First-principles data

Ba3SrBi2O in #71; PBEsol+D3; V/N 34.0 Å3/atom
Rh2Zr3Cd in #69; DFT (r2SCAN); V/N 21.4 Å3/atom
Ag4Cd2InGa in #65; DFT (r2SCAN); V/N 18.7 Å3/atom
Cd2GeTe4 in #82; WC; V/N 32.2 Å3/atom
Sr4AsSbBr2 in P2/m; DFT-PBEsol; V/N 33.7 Å3/atom
ordered Ta0.75Nb0.25N in #187; PET-MAD-S 1.6 (machine-learned potential); V/N 10.8 Å3/atom
Si3Ge2Sn in #119, -2.4% uniaxial strain along [001]; DFT-PBEsol; V/N 22.7 Å3/atom
chalcopyrite-type LiPN2; DFT-PBEsol; V/N 9.3 Å3/atom; vs experiment: volume = 9.31 Å³/atom (diffraction)
NaMgP in #129; SCAN+rVV10; V/N 20.8 Å3/atom
HfW3B4 in #25; GAM; V/N 10.6 Å3/atom
Co2CuAl2 in #8; HISS (remark: doubtful); V/N 13.2 Å3/atom
cubic boron nitride; MACE-MPA-0+D3(BJ) (machine-learned potential); V/N 5.9 Å3/atom; vs experiment: volume = 5.91 Å³/atom (diffraction)